DFT results

Ge4Ni2PdPt (Pm) / PET-OMat-S (machine-learned potential) / enthalpy of formation: -0.37 eV/atom
ordered Al0.625In0.375P0.5As0.5 (P1) / SCAN (remark: doubtful: it includes the strain energy of another functional's geometry) / enthalpy of formation: -0.54 eV/atom
Ni4Pt2GeSi5 (Pm) / PBE / enthalpy of formation: -0.44 eV/atom
ordered Zn0.5Cd0.5Te (I-42d) / PBEsol / enthalpy of formation: -0.38 eV/atom
Cd2HgSeTe2 (P3m1) / PET-OMat-S (machine-learned potential) / enthalpy of formation: -0.40 eV/atom
CMoNNb (P3m1) / PW91 (remark: doubtful: it includes the strain energy of another functional's geometry) / enthalpy of formation: -0.55 eV/atom
niobium diarsenide (C2/m) / AM05 (remark: doubtful: it includes the strain energy of another functional's geometry) / enthalpy of formation: -0.57 eV/atom
rutile-type ruthenia / PBEsol / enthalpy of formation: -1.11 eV/atom [expt.: formation enthalpy = -1.054 eV/atom (298 K, Kubaschewski thermochemical tables)]
NiAs-type PbPt / PBEsol / enthalpy of formation: -0.23 eV/atom [expt.: formation enthalpy = -69.39 kJ/mol (high-temperature direct synthesis calorimetry)]
C54 titanium disilicide / PET-OMat-S (machine-learned potential) / enthalpy of formation: -0.55 eV/atom [expt.: formation enthalpy = -171 kJ/mol (solute-solvent drop calorimetry)]
AgCl6Cu3Na2 (P31m) / PBE+D4 (remark: doubtful: it includes the strain energy of another functional's geometry) / enthalpy of formation: -0.83 eV/atom
rock-salt nickel monohydride / LDA (remark: doubtful: it includes the strain energy of another functional's geometry) / enthalpy of formation: -0.21 eV/atom [expt.: formation enthalpy = -4.4 kJ/mol]
palladium disulfide (Pbca) / PBEsol / enthalpy of formation: -0.33 eV/atom [expt.: formation enthalpy = -19.4 kcal/mol (298 K)]
NbSe2Te2W (P-6m2) / rev-vdW-DF2 / enthalpy of formation: -0.47 eV/atom
CdF4Pb (R-3m) / PBEsol (remark: doubtful: it includes the strain energy of another functional's geometry) / enthalpy of formation: -2.21 eV/atom
Co2NiRuSi8 (Cm) / WC (remark: doubtful: it includes the strain energy of another functional's geometry) / enthalpy of formation: -0.47 eV/atom
ordered Sc0.75Al0.25N (C2/m) / PBE / enthalpy of formation: -1.64 eV/atom
N2NbZr (Pmma) / PET-OMat-S (machine-learned potential) / enthalpy of formation: -1.39 eV/atom
ordered Sb2Se1.5Te1.5 (P2/m) / PBE+D3 (remark: doubtful: it includes the strain energy of another functional's geometry) / enthalpy of formation: -0.36 eV/atom
ordered In0.75Ga0.25N (Pm) / LDA (remark: doubtful: it includes the strain energy of another functional's geometry) / enthalpy of formation: -0.31 eV/atom
ordered Ta0.5Nb0.5SSe (Cm), 2D form, thickness 1 layer / rev-vdW-DF2 / enthalpy of formation: -0.96 eV/atom
HfNbO8TiZr (P2) / SevenNet-l3i5 (machine-learned potential) / enthalpy of formation: -3.06 eV/atom
LuScTa2O8 (Cm) / PBE / enthalpy of formation: -3.19 eV/atom
AlAs3GaIn4P3 (Cm) / LDA / enthalpy of formation: -0.27 eV/atom
B4FeTh (Cmmm) / SCAN (remark: doubtful: it includes the strain energy of another functional's geometry) / enthalpy of formation: -0.50 eV/atom
TiCoNiSi6 (P3m1) / PBE / enthalpy of formation: -0.38 eV/atom
AlGe2Ni12Si (I4/mmm) / MACE-MPA-0 (machine-learned potential) / enthalpy of formation: -0.36 eV/atom
ScSi2V (Pmn21) / optB88-vdW (remark: doubtful: it includes the strain energy of another functional's geometry) / enthalpy of formation: -0.54 eV/atom
S5SeSn3 (R3) / LDA (remark: doubtful: it includes the strain energy of another functional's geometry) / enthalpy of formation: -0.49 eV/atom
Hf2N4TiV (Cmmm) / PBEsol / enthalpy of formation: -1.73 eV/atom
Al6As5P (P31m) / PET-OMat-S (machine-learned potential) / enthalpy of formation: -0.50 eV/atom
AgSe (F-43m) / revPBE+D3(BJ) (remark: doubtful: it includes the strain energy of another functional's geometry) / enthalpy of formation: 0.28 eV/atom